Calculations on AgCuAl2 (space group Pmm2) with MACE-MPA-0 (machine-learned potential) yield a volume of 15.1 Å³ per atom. With DFT (PBEsol), we obtain for HfZr2AlN4 (space group I-4m2) a volume of 11.1 Å³ per atom. With DFT (PBEsol), we obtain for NiB (space group Pnma) a volume of 7.9 Å³ per atom. When NiB (Cmcm) is measured, the volume is 8.02 Å³/atom (diffraction). Calculations on HfNbC2 (space group P4/mmm) with DFT (r2SCAN) yield a volume of 11.8 Å³ per atom. Calculations on GeO2 (space group I41/amd) with DFT (PBEsol) yield a volume of 10.5 Å³ per atom. In the lab, GeO2 (P42/mnm) shows a volume of 9.26 Å³/atom (diffraction). With DFT (PBEsol), we obtain for B2 PdCu (space group Pm-3m) (+1.2% biaxial strain in the (001) plane) a volume of 13.1 Å³ per atom. Experiment gives unstrained PdCu (Pm-3m) a volume of 13.34 Å³/atom (diffraction). With DFT (PBEsol), we obtain for TaVN2 (space group Pmm2) a volume of 9.6 Å³ per atom. With TPSS, we obtain for Ni3InN (space group Pm-3m) a volume of 11.4 Å³ per atom.